Computed values

MS1 run on In3GaPAs3 (R3m, #160) finished: theoretical electronic band gap = 0.0 eV
HSE06+D3(BJ) run on ZnN6 (P2_1/c, #14), under biaxial strain of +1% in the (100) plane finished: theoretical Eg^dir = 5.347 eV
DFT-LDA run on Sb2AsS2 (C2/m, #12), external pressure of 3 GPa finished: mean atomic volume = 22 Å3/atom; vs measured: Sb2AsS2 (C2/m) at ambient pressure: volume 24.04 Å³/atom (diffraction)
PET-OMat-S (machine-learned potential) run on Ti2Pt2Cu2InAl (P-4m2, #115) finished: lowest q = 0 optical phonon frequency ν_opt (minus sign if imaginary) = 25.43 1/cm
rVV10 run on InSe (C2/m), -1.5% uniaxial strain along [001] (remark: doubtful: it relaxed to a cell whose proportions differ from the given one's by over 8%) finished: lowest q = 0 optical phonon frequency ν_opt (minus sign if imaginary) = 48.93 1/cm
DFT (PBEsol) run on copper(II) molybdate-III (P-1, #2), under biaxial strain of -4.5% in the (010) plane (remark: not the ground state; doubtful; without LO-TO splitting) finished: top zone-centre optical mode = 857 1/cm
BEEF-vdW run on wurtzite indium(III) arsenide (P6_3mc, #186), under biaxial strain of -1.5% in the (0001) plane finished: strain energy per atom = 4.414 meV per atom, average in-plane normal stress (+ tensile, − compressive) = -1.595 GPa
MACE-MPA-0 (machine-learned potential) run on Ba2ScBiO6 (Fm-3m, #225) finished: G_VRH = 73.86 GPa, aggregate Young's modulus Y (VRH) = 182.9 GPa, C11 = 226.3 GPa, C12 = 61.43 GPa, C44 = 68.64 GPa, Poisson's ratio from the Hill-averaged bulk and shear moduli = 0.238